Simulation summary

According to mBEEF, Be2ZnSSe2 (Cmc21) has a theoretical electronic band gap of 3.91 eV.
At the HSE level, Ag1 Al2 Cu5 (P4/mmm, No. 123) shows a theoretical electronic band gap of 0.00 eV.
At the r²SCAN level, Ga1 Si1 Ti1 (Cmcm, No. 63) (-0.8% axial strain in the [010] direction) shows a theoretical electronic band gap of 0.00 eV.
According to MVS, Al2 In3 P5 (Imm2, No. 44) has a theoretical electronic band gap of 2.12 eV. When Al2 In3 P5 (alloy, P63mc) is measured, the band gap is 2.23 eV (nanostructure, 300 K, photoluminescence).
According to GGA-PBEsol, Ga3NAs2 (I-4m2) (+1% biaxial strain in the (001) plane) has a theoretical electronic band gap of 0.00 eV.
At the HSEsol+SOC level, Cd1 Hg3 O4 (Pm, No. 6) ((010) in-plane biaxial strain of +2%) shows a theoretical electronic band gap of 1.16 eV.
At the GGA-PBEsol level, In1 Sb1 (Cmcm, No. 63) ((010) in-plane biaxial strain of +3.6%) shows a theoretical electronic band gap of 0.00 eV. Measurements on unstrained In1 Sb1 (cubic, F-43m) find a band gap of 0.18 eV (300 K).
According to HSE12s, Ni5Al3 (Cmmm) (+3% biaxial strain in the (010) plane) has a theoretical electronic band gap of 0.00 eV.
At the AM05 level, Ca2 Mg1 S3 (P-3m1, No. 164) shows a theoretical electronic band gap of 2.44 eV.
According to HSE, Au2 Si5 Sr2 Zn1 (Amm2, No. 38) (+0.5% axial strain in the [100] direction) has a theoretical electronic band gap of 0.00 eV.
According to HSE, Cd1 I4 Li2 (P-42m, No. 111) has a theoretical electronic band gap of 3.64 eV.
At the HSE level, HfSn3S7Se (P3m1) shows a theoretical electronic band gap of 1.49 eV.
At the r2SCAN+SOC level, As2 Mg2 Y1 (P-3m1, No. 164) shows a theoretical electronic band gap of 0.00 eV.
According to r²SCAN, Ag1 Sc1 Zr2 (Pmm2, No. 25) has a theoretical electronic band gap of 0.00 eV.
According to HSE, Cu3CdZn2Te6 (P3m1) has a theoretical electronic band gap of 0.00 eV.
According to HSE, paramontroseite VO2 ((001) in-plane biaxial strain of -2%) (remark: doubtful) has a theoretical electronic band gap of 1.08 eV. Experiment gives unstrained VO2 (phase not stated) a band gap of 0.6 eV (approximate value).